DFT results

Formula  Space group  System  Functional  Remark  Result  lab value
PdSi2  Pnnm  -  AM05  doubtful: the k-mesh, or the interpolation on it, may be too coarse  density of states within about 0.4 eV of the Fermi level 0.325 states/eV per atom  -
Fe5Ir  P4/mmm  -  DFT-PBEsol  -  lowest optical phonon at the zone centre (negative if imaginary) 113.9 cm⁻¹  -
Hf2CSn  R3m  (11-20) face, 8.2 Å thick film  DFT (LDA)  -  density of states within about 0.2 eV of the Fermi level 0.472 states/eV per atom  -
TiRh2  Cmmm  -  PET-OMAD-S (machine-learned potential)  -  volume 13.9 Å³ per atom  -
HfCoSi  Pnma  (010) surface, 7.6 Å film  vdW-DF-C09  -  density of states within about 0.2 eV of the Fermi level 0.756 states/eV per atom  -
Mg8La  -  (110)-oriented slab, slab thickness ca. 14 Å, Miller indices {100} referred to the underlying cubic lattice  WC  -  density of states within about 0.2 eV of the Fermi level 0.593 states/eV per atom  -
NiGaSn  F-43m  neutral oxygen interstitial defect (O_i), cell size N_atoms = 24  OFR2  -  density of states within about 0.4 eV of the Fermi level 0.417 states/eV per atom  -
perovskite YRuO3  -  -  hybrid DFT (HSE06)  -  largest spin moment on one atom 0.701 μB  ordered moment = 0.33 μB (for Ru, 1.7 K, neutron powder diffraction)